Calculated properties

Crystal & Space group & Case & measured & Theory & Remark & Calculated smallest valence-to-conduction band gap at the same k-point [eV] \\
\hline
AlCl3 (aluminum trichloride) & C2/m & +2.4% (001) biaxial strain & - & HSE06@PBE & - & 6.586 \\
Al3InO6 & R3 & +2.4% (0001) biaxial strain & - & HSE06@PBE & - & 5.049 \\
AlGa2P4Tl & Cm & at 1.5 GPa & - & HSE06@PBE & - & 1.901 \\
Ge6TeSe5 & Cm & -1.2% uniaxial strain along [001] & - & HSE06@PBE & doubtful: the step to a band edge, which was taken from another method's bands, may not hold here & 0.305 \\
MgO2Zn & P3m1 & +0.5% (0001) biaxial strain & MgO2Zn (alloy, P63mc): band gap = 4.5 eV (film) & HSE06@PBE & - & 3.581 \\
NaCl-type lithium hydride & - & - & - & PW91 & - & 3.192 \\
Hf3GeO8 & Cmmm & - & - & hybrid DFT (HSE06) & - & 2.863 \\
Na2MoO4 & Fd-3m & +1% uniaxial strain along [001] & unstrained Na2MoO4 (Fd-3m): optical gap = 4.57 eV (absorption edge from [F(R)hv]^2 plot, UV-Vis diffuse reflectance) & LAK & - & 4.842 \\
AlBNP & R3m & +2% (0001) biaxial strain & - & HSE06@PBE & - & 2.467 \\
α-quartz silicon dioxide & P3221 & at 5 GPa & SiO2 (P42/mnm) at ambient pressure: optical gap = 8.75 eV (single crystal, 290 K, optical absorption threshold) & DFT (PBE) & - & 6.222 \\
HfZrO4 (hafnium zirconate) & Pc & -1.5% (001) biaxial strain, out-of-plane dimension fixed & - & HSE06@PBE & - & 6.242 \\
AlN4Sc3 & C2/m & under +4.5% shear between [100] and [010] & - & r2SCANh & - & 2.426 \\
IO2PTh2 & P4mm & - & - & HSE03 & - & 0.832 \\
BiF9Sc2 & Cmmm & - & - & HSE03 & - & 6.057 \\
CdMg4O5 & I4/m & keeping the Mg4ZnO5 lattice & - & HSEsol & - & 5.203 \\
Br2ClLiNa2 & P3m1 & -3% (0001) biaxial strain, out-of-plane dimension fixed & - & GW (G0W0@LDA) & - & 6.673 \\